Calculations on a (11-20) slab of CdHgSTe [#160] (8.7 Å thick layer) with GGA-PBEsol yield an electron affinity of 4.45 eV. With GGA-PBE, we obtain for a (100) film of TaWGe2Si2 (thickness ≈ 8 Å, indices referred to the ordered cell, Zr substituted for the outermost Ge) an average distance from each atom to its closest neighbor of 2.674 Å, a height difference Δz between the highest and lowest atoms of 7.316 Å and a substituent–host NN distance in the slab of 2.758 Å. Calculations on a La-on-Ba substitution in BaPtSi3 [#107] (1 out of 5) with GGA-PBEsol yield a density of states N(E) averaged over approximately EF ± 0.4 eV of 0.317 states/eV per atom. With GGA-PBE, we obtain for a neutral S vacancy in ZrSiS (zirconium silicon sulfide) [#129] (24-atom cell, μi = μi(pure element)) (remark: doubtful: it includes the strain energy of another functional's geometry) an energy of formation of 3.52 eV. With PET-MAD-S 1.6+D3(BJ) (machine-learned potential), we obtain for a Li-on-Cd substitution (site 4 of 4) in MgCd4Se3Te2 [#8] (1 out of 12) a ΔE_sub of -0.65 eV. With DFT-LDA, we obtain for a sheet of W2MoS3Se3 [Cm] (2 layers) (remark: doubtful) an ionization energy of 5.59 eV. Calculations on a sheet of TiS2 (titanium(IV) sulfide) [#164] (1-layer-thick film) with r2SCAN+rVV10 yield a cleavage energy Ecl of 0.34 J m⁻². Calculations on ordered SrSe0.5S0.5 [#123] with r2SCAN+D3(BJ) yield an energy relative to the composition-weighted average of SrS and SrSe in their Fm-3m forms of 14.10 meV/atom. With GGA-PBE, we obtain for a (10-10) slab of hexagonal cadmium(II) telluride (4.0 Å thick layer) a surface energy per unit area of 0.16 J m⁻². Calculations on GeSi2N4 [#6] with GFN1-xTB (tight binding) yield a mean atomic volume of 11.8 A^3/atom. With HSE, we obtain for a (11-20) slab of ordered SnS0.5Se0.5 [#166] (8.3 Å thick layer) a calculated E_gap of 1.23 eV. Calculations on a sheet of WSSe [P-3m1] (4 layers) with r2SCAN+rVV10 yield an electron affinity of 3.70 eV. With GGA-PBE, we obtain for an Ag-on-Mg substitution in T2-MgAl2C2 (1 out of 9) (remark: doubtful) a total magnetization of the cell of 0.998 μ_B and a largest local magnetic moment (spin contribution) of 0.149 μ_B. Calculations on a (100) slab of InBi (indium monobismuthide) [#129] (14.9 Å thick layer) with GGA-PBEsol yield a density of states N(E) averaged over approximately EF ± 0.2 eV of 0.432 states/eV per atom. With GGA-PBE, we obtain for In4PSbAs2 [#25] a calculated E_gap of 0.00 eV. Calculations on a (11-20) slab of alpha-germanium monotelluride (4.2 Å thick layer) with SCAN (remark: doubtful: it includes the strain energy of another functional's geometry) yield a surface energy per unit area of 0.24 J m⁻². Calculations on ordered Sb2Se1.5Te1.5 [#2] with GGA-PBEsol yield a cell parameter a of 4.139 Å, a cell parameter along the b axis of 7.122 Å and a lattice constant c of 10.21 Å. With GGA-PBE, we obtain for HfTiNi2Sn2 [#31] a bulk modulus K of 125 GPa. With SevenNet-0 (machine-learned potential), we obtain for the (110) surface of HfZrN2 [P4/mmm] (4.6 Å film) a surface energy per unit area of 1.12 J m⁻². Experiment gives LiF (Fm-3m) a = 3.99 Å (fcc, 0 K, extrapolated from room temperature to static limit, zero-point motion removed). Calculations on LiF (lithium fluoride) with GGA-PBEsol yield a cell parameter a of 4.008 Å. Calculations on V2TaMoC4 [#12] with GGA-PBEsol yield a mean atomic volume of 9.7 A^3/atom. Calculations on a Cl-on-Se substitution in 2H β-gallium(II) selenide (+2.4% biaxial strain in the (0001) plane, 1/16 doping) with PBE+D3(BJ) (remark: doubtful: the moment doesn't fit the electron count, so bands are partly filled on this k-mesh) yield a total magnetization of the cell of 0.513 μ_B and a largest local magnetic moment (spin contribution) of 0.028 μ_B. Calculations on a (10-10) slab of w-boron nitride (13.2 Å thick layer) with PET-OMAD-S (machine-learned potential) yield a surface energy per unit area of 2.26 J m⁻². With HSE06@PBE, we obtain for a sheet of GaBiSb6Se4Te8 a calculated E_gap of 0.74 eV. With SevenNet-l3i5 (machine-learned potential), we obtain for a neutral Ag-on-Sn antisite in BaAg2SnSe4 [#23] (32-atom cell, μi = μi(pure element)) an energy of formation of 2.06 eV. Calculations on CdMnTe2 [#164] with PET-OMat-S (machine-learned potential) (remark: without LO-TO splitting) yield a maximum zone-center phonon frequency (no LO-TO splitting) of 143 cm⁻¹. Calculations on a (010) slab of PtGe2 (platinum digermanide) [#58] (6.2 Å thick layer) with optB88-vdW yield a workfunction of 4.73 eV. Calculations on a (0001) slab of GeSb2Te4 (GST-124) [#166] (12.9 Å thick layer) with GGA-PBE yield a surface energy per unit area of 0.31 J m⁻². Calculations on TiHfCN [#160] with r²SCAN (remark: doubtful) yield a density of states N(E) averaged over approximately EF ± 0.4 eV of 0.220 states/eV per atom. Calculations on a neutral As vacancy in AlGaPAs [#25] (supercell size: 32 atoms) with GGA-PBEsol yield a mean radial shift ⟨Δr⟩ of the defect's first neighbours (negative if inward) of -0.282 Å and a largest displacement of a host atom of 0.450 Å. With GGA-PBE, we obtain for a (10-10) slab of InGaS3 [#155] (7.4 Å thick layer) an average distance from each atom to its closest neighbor of 2.380 Å, a film thickness (nucleus to nucleus) of 7.450 Å and a minimum distance between any two atoms of 2.265 Å. In the lab, GaS (3-layer polytype, R-3m) shows a band gap of 2.55 eV (film, room-temperature photoluminescence). Calculations on a sheet of GaS (gallium monosulfide) [#166] (3-layer slab) with PBEsol+D3 yield a calculated minimum direct band gap of 1.786 eV.